With r2SCAN+rVV10, we obtain for Rb2Cu2TiSe4 (C222, #21) a mean atomic volume of 25.1 A^3/atom.

Calculations on GaTeBr3Cl4 (Cm, #8) with r2SCAN+D4 yield a mean atomic volume of 34.1 A^3/atom.

With r2SCAN+rVV10, we obtain for Ti2COF (P3m1) a mean atomic volume of 10.9 A^3/atom.

With r²SCAN, we obtain for Ti3Si (P63/mmc) a mean atomic volume of 15.4 A^3/atom.

Calculations on Ta2V3Ga (Cmcm, #63) with r²SCAN yield a mean atomic volume of 14.9 A^3/atom.

With r²SCAN, we obtain for NaIrB (P4/nmm, #129) a mean atomic volume of 15.3 A^3/atom.

With r2SCAN+rVV10, we obtain for GaTeCl (Cmc21, #36) a mean atomic volume of 28.7 A^3/atom. In the lab, GaTeCl (Pnnm) shows a volume of 28.80 Å³/atom (diffraction).

With r²SCAN, we obtain for LiCu2Al (Fm-3m, #225) a mean atomic volume of 12.4 A^3/atom.

Calculations on Pd2Si (P-62m) with r²SCAN yield a mean atomic volume of 14.1 A^3/atom. In the lab, it shows a volume of 13.94 Å³/atom (diffraction).

With r2SCAN+rVV10, we obtain for Y2AsTeS2 (P-4m2, #115) a mean atomic volume of 22.2 A^3/atom.

Calculations on Ni5PdGaTe2 (I4mm, #107) with PBEsol yield a mean atomic volume of 15.1 A^3/atom.

With r2SCAN+rVV10, we obtain for MgGa2P4 (I-42m, #121) a mean atomic volume of 20.4 A^3/atom.